Calculated properties

In experiments on C34H26 (P-1), the volume is 10.18 Å³/atom (293 K, diffraction).
Task: estimate the r2SCAN+D3(BJ) result for C$_{34}$H$_{26}$ (P-1) (remark: doubtful: the cell isn't fully relaxed).
Answer: volume 9.4 Å³ per atom

Task: estimate the PBE0-1/3 result for Ag$_2$SnSe$_2$Te (Cmc2$_1$) (at a pressure of 1 GPa).
Answer: computed band gap 2.12 eV

Task: estimate the PET-OMAD-S (machine-learned potential) result for Pb$_3$Sn$_2$MgS$_6$ (C2/m).
Answer: energy of formation -0.65 eV per atom

Q: What does r²SCAN give for Cr$_2$Pt$_9$Cu (P4/mmm)?
A: The density of states within about 0.4 eV of the Fermi level is 1.034 states/eV per atom, the spin polarisation near the Fermi level is 31.50 % and the largest spin moment on one atom is 3.078 μB.

Task: estimate the TM result for SnC (P21/m) (at 2.5 GPa).
Answer: density of states within about 0.2 eV of the Fermi level 0.306 states/eV per atom

Q: What does r²SCAN give for rhombohedral BiAlO3 (R3c) (-2.4% uniaxial strain along [11-20])?
A: The volume is 11.0 Å³ per atom.

Task: estimate the PBEsol+DMFT result for W$_2$Au$_{10}$Zn$_3$Pd (Amm2).
Answer: largest lasting moment of a d shell in the paramagnet 0.017 μB, largest instantaneous moment of a d shell 0.666 μB and mass enhancement of the quasiparticles 1.002

Task: estimate the M06-2X result for β-WSi$_2$.
Answer: computed smallest direct gap 3.320 eV and median energy of the optical transitions 6.561 eV